## Bi2ThO4Cl2 (I4/mmm)
HSE06 results
theoretical band gap: 3.3 eV

## charge-neutral OV centre with a single back-site carbon in 3C-SiC
VASP (PBE, k-mesh) results
zero-phonon line: 0.9918 eV
Huang-Rhys factor S: 1.76
radiative lifetime: 86.9 ns

## GaAs, doped with 10^19.22 cm⁻³ Be, grown at 650 °C with anion share 0.57 and 10^−1 bar of hydrogen, annealed at 550 °C
HSE (33% exact exchange) defect energies in mass action results
log10 of the holes per cm³: 19.22
log10 of the compensating charge per cm³: 14.61
supersaturation: -0.198 eV

## Ti2WB6 (R-3m)
r2SCAN results
magnetic moment: 0.0 μB/atom

## UMoO6 (P21/m), (001) surface
r²SCAN+rVV10 results
surface energy: 0.2 J/m2

## zinc hexafluorostannate (R-3, no. 148)
r²SCAN, with faces that PET-OMat relaxed and DFT didn't results
formation energy of a 5 nm particle, from slabs that a learned potential alone relaxed: -2.651 eV per atom

## Cu on Ni(111) at 100 Pa and 250 °C
Our DFT code (PBE) results
lowest exchange energy with the second layer: 0.28 eV
barrier of O + H: 1.16 eV
log10 of the cleaning time in seconds: -0.75

## Ag epilayer grown at 0.5 monolayers/s on a +2%-strained Ag(100) substrate held at 270 K
VASP (PBE) results
terrace barrier: 0.470 eV
descent barrier: 0.600 eV
log10 of the islands per cm²: 12.78
seed left bare at 1 ML: 30.0 %
atoms swapped into the seed: 0.0 %

## silicon alloyed with 7% germanium and grown at 450 °C with 10^20.21 boron atoms per cubic centimeter
VASP (PBEsol with hybrid band edges) results
log10 of the holes per cm³: 20.20
acceptor level: 0.0260 eV
supersaturation: 0.781 eV

## NbIr2 (Immm)
r2SCAN results
magnetic moment: 0.0 μB/atom

## TiGdAs (I4/mmm, no. 139), (101) face
learned potential, on a structure that it relaxed and DFT didn't results
adsorption energy of H by a learned potential, which relaxed the structure: -1.10 eV
adsorption energy of N by a learned potential, which relaxed the structure: -2.87 eV
adsorption energy of H less that of N by a learned potential, which relaxed the structure: 1.76 eV

## Si: the Si(001) surface with 1 As, 2 P and 2 H added, structure 1d0265
Our DFT code (PBEsol) results
energy from the start: -1.86 eV

## YPt2Si2 (C2/m)
PBEsol results
volume: 17 Å³/atom

## Re2LuBC (Cmcm, no. 63)
r2SCAN results
formation energy: -0.5 eV/atom

## GaAs, doped with 10^15.15 cm⁻³ Zn, grown at 875 °C with anion share 0.3 and 10^−1 bar of hydrogen, annealed at 475 °C
VASP (PBEsol) results
remark: in holes, at the solubility limit
log10 of the doping limit per cm³: 20.52

## GaIn3P2As2 on AlGa3As2Sb2 at +0.8% strain, cation first
VASP (PBE) results
remark: positive if it keeps its carrier in the second material
valence band offset: 0.396 eV
conduction band offset: -0.215 eV

## Sc2Zn2Cu5S8 (Pm, no. 6)
r2SCAN results
formation energy: -1.0 eV/atom

## NbZr (Pm-3m, no. 221)
r2SCAN results
density: 7.37 g/cm³
energy above competing phases: 161 meV/atom
cohesive energy: 5.90 eV/atom
states at Fermi level: 1.37 per eV per atom

## rock-salt indium(II) selenide, (111) face
PBE results
surface energy: 0.1 J/m2

## Y2Os2I (P-6m2), face: (0 0 1)
PET-OMat, on slabs that it relaxed and DFT didn't results
mean surface energy of the equilibrium shape, from slabs that a learned potential alone relaxed: 0.33 J/m²
share of the equilibrium shape on its main form of face, from slabs that a learned potential alone relaxed: 76 %
flatness of the equilibrium shape, from slabs that a learned potential alone relaxed: 7.53
elongation of the equilibrium shape, from slabs that a learned potential alone relaxed: 1
sphericity of the equilibrium shape, from slabs that a learned potential alone relaxed: 0.52
share of the equilibrium shape on {001}, from slabs that a learned potential alone relaxed: 76 %

## L21 SnTiRu2, (110) face
r²SCAN+rVV10 results
work function: 4.5 eV

## neptunium(VI) oxide (R-3c, no. 167)
r2SCAN results
magnetic moment: 0.0 μB/atom

## CdI2-type germanium(II) iodide (P-3m1, no. 164)
optB86b-vdW results
formation energy: -0.3 eV/atom
experimental value: formation enthalpy -77.83 kJ/mol (powder, 298 K, solution calorimetry)

## W2TiB4 (P4_2/mmc, no. 131), hydrogen at an interstitial site
r2SCAN results
binding energy of one added H atom: -1.74 eV
volume that one added H atom takes up: 2.5 Å³
change of the cell's net moment with one H atom added: 0.00 μB